First-principles data

formula & symmetry & case & theory & work function Φ [eV] & expt. \\
\hline
Rh3O4F & Cm & (010) surface & r²SCAN & 5.33 & - \\
Au2Ga3Al & Pn-3m & (100) surface & r²SCAN & 4.66 & - \\
Mn$_3$Ir(0001) surface & P6$_3$/mmc, No. 194 & - & r²SCAN & 4.56 & - \\
FeAs$_3$(100) surface & Im-3, No. 204 & - & r²SCAN & 4.90 & - \\
PbSn$_2$(21-1) surface & C2/m, No. 12 & - & r²SCAN & 4.24 & - \\
FeThN$_2$(102) surface & P4/mmm, No. 123 & - & r²SCAN & 2.66 & - \\
Ni$_2$Pd$_7$Sb(100) surface & P4/nmm, No. 129 & - & r²SCAN & 4.78 & - \\
PaRu$_3$B(111) surface & Pm-3m, No. 221 & - & r²SCAN & 4.64 & - \\
L12 CrPt3 & Pm-3m & (221) surface & r²SCAN & 4.94 & - \\
Co$_4$Pd$_{12}$S$_7$(110) surface & I-43m, No. 217 & - & r²SCAN & 5.25 & - \\
VRu$_3$(211) surface & Pm-3m, No. 221 & - & r²SCAN & 4.45 & - \\
Ni$_{13}$Pt$_2$(011) surface & P-1, No. 2 & - & r²SCAN & 4.68 & - \\
LiZnIn$_3$Bi$_4$(11-20) surface & R3m, No. 160 & - & r²SCAN+rVV10 & 4.29 & - \\
MoCo & Cmme & (110) surface & r²SCAN & 4.39 & - \\
Sc$_2$NiCu(110) surface & Amm2, No. 38 & nonmagnetic calculation & r²SCAN & 3.34 & - \\
Li$_2$Pd$_2$H(001) surface & Cmce, No. 64 & - & GGA-PBEsol & 4.15 & - \\
LaCo9Si4 & I4/mcm & (110) surface & GGA-PBEsol & 3.60 & - \\
RuCuZn$_2$(331) surface & Fm-3m, No. 225 & - & r²SCAN & 4.68 & - \\
V$_2$Cr$_2$C$_3$(10-14) surface & R-3m, No. 166 & - & r²SCAN & 4.04 & - \\
TaRhCu & Cmcm & (110) surface & r²SCAN & 3.82 & - \\
MnCoAl(010) surface & Cmcm, No. 63 & - & r²SCAN & 4.60 & - \\
CrB-type manganese monoboride(130) surface & - & - & r²SCAN & 4.44 & - \\
Ti2GeSi3 & C2221 & (101) surface & r²SCAN & 4.30 & - \\
MnCoGa$_2$(101) surface & P4/mmm, No. 123 & - & r²SCAN & 4.26 & - \\
Cr$_3$Mn$_2$(105) surface & I4/mmm, No. 139 & - & r²SCAN+rVV10 & 4.72 & - \\
Li$_2$VN$_2$(103) surface & P4$_2$/nmc, No. 137 & - & r²SCAN & 2.74 & - \\
ScMo$_2$Co$_3$Ge$_3$(100) surface & Imm2, No. 44 & nonmagnetic calculation & r²SCAN+rVV10 & 4.46 & - \\
ferrite (iron) & - & (111) slab & r²SCAN & 3.77 & work function 4.81 eV ((111) face) \\
hexagonal MnNiGe(10-12) surface & - & - & r²SCAN & 4.35 & - \\
InSn$_3$Sb(010) surface & Imma, No. 74 & - & r²SCAN+rVV10 & 4.26 & - \\
Ti$_2$InN MAX phase(10-11) surface & - & - & r²SCAN & 4.02 & - \\
ZrTiMn$_3$Si(11-20) surface & P6$_3$mc, No. 186 & - & r²SCAN & 3.84 & - \\